ordered Ga₂Sb₀.₅As₀.₅Bi [I-4] by WC -> atomic volume 29.0 Å³ per atom
IrRh₃ intermetallic [Pm-3m] by DFT-r2SCAN -> atomic volume 13.8 Å³ per atom
Pb₅Ge₄Si₃ [P3m1] by PET-OMat-S (machine-learned potential) -> atomic volume 29.9 Å³ per atom
francium molybdenum copper iodide (Fr₂MoCuI₆) [Fm-3m], at 1.5 GPa by BEEF-vdW (remark: not the ground state) -> atomic volume 38.0 Å³ per atom
vanadium palladium nitride (V₂PdN) [R3m] by PET-OMAD-S (machine-learned potential) -> atomic volume 11.3 Å³ per atom
La2O2Se [P-3m1] by DFT-r2SCAN -> atomic volume 20.8 Å³ per atom [experiment: volume 20.44 Å³/atom (diffraction)]
cesium zinc silicide (Cs₂ZnSi) [Cmcm] by DFT (LDA) -> atomic volume 34.6 Å³ per atom
rubidium tin aluminum fluoride (RbSnAlF₆) [P1] by PET-MAD-S 1.6+D3(BJ) (machine-learned potential) (remark: doubtful) -> atomic volume 15.1 Å³ per atom
L21 HfNi₂Al by optB88-vdW -> atomic volume 14.0 Å³ per atom
InAlPAs [P-4m2] by DFT (LDA) -> atomic volume 23.5 Å³ per atom
anti-CdCl2-type diyttrium carbide, -1.6% biaxial strain in the (0001) plane by DFT-r2SCAN -> atomic volume 22.6 Å³ per atom [experiment: unstrained Y2C (R-3m): volume 22.71 Å³/atom (diffraction)]
ordered Cs₀.₅K₀.₅H₂N [Pm] by PET-OMAD-S (machine-learned potential) -> atomic volume 15.9 Å³ per atom